Simulation summary

C (Fd-3m), (110)-plane biaxial strain: +3%, cell clamped out of plane by GFN1-xTB (tight binding) => calculated lowest direct bandgap 5.281 eV [lab value: unstrained C (diamond, Fd-3m): smallest direct gap = 7.3 eV (298 K)]
AgCl6CsFrGa (F-43m), in the FrCsAgInCl6 lattice by HSE06 => calculated lowest direct bandgap 2.550 eV
HgSeTe4Zn4 (Cm) by DSH => calculated lowest direct bandgap 1.619 eV
Cs2SeCl4Br2 (I4/mmm), +3% biaxial strain in the (001) plane by HSE06 => calculated lowest direct bandgap 3.184 eV
Sb2Te3 (I4_1md), in the In2Te3 lattice by HSE06 => calculated lowest direct bandgap 0.664 eV
At6Br3LaSc2 (Cm) by DD-RSH-CAM => calculated lowest direct bandgap 2.494 eV
Br2HgO2SnSr (Cm), in the SrSnHgO2Cl2 lattice by HSE06 => calculated lowest direct bandgap 3.166 eV
BaSrBiTaO6 (Cm) by evGW0@PBEsol => calculated lowest direct bandgap 3.778 eV
GaAl2NP2 (P3m1), -1% biaxial strain in the (0001) plane by r²SCANh => calculated lowest direct bandgap 0.953 eV
InGaAlP3 (P3m1) by DD-RSH-CAM => calculated lowest direct bandgap 1.967 eV
AgBr2Cl4Fr2Sb (I4/mmm) by r²SCAN => calculated lowest direct bandgap 2.526 eV
Ba2OP2Sr2 (I4/mmm), under biaxial strain of +2% in the (001) plane by RS-DDH => calculated lowest direct bandgap 1.462 eV
AsGeK (P6_3mc), in the KGeP lattice by HSEsol => calculated lowest direct bandgap 1.536 eV
PbHfO3 (R3m) by r²SCAN-L => calculated lowest direct bandgap 3.252 eV [lab value: PbHfO3 (perovskite, Pbam): band gap = 3.4 eV (optical measurement)]
AlCuS2 (P-4m2), at 3 GPa by PBEsol => calculated lowest direct bandgap 1.626 eV [lab value: AlCuS2 (chalcopyrite, I-42d) at ambient pressure: band gap = 3.5 eV]
Hf3O8Ti (I-42m) by PBEsol => calculated lowest direct bandgap 3.575 eV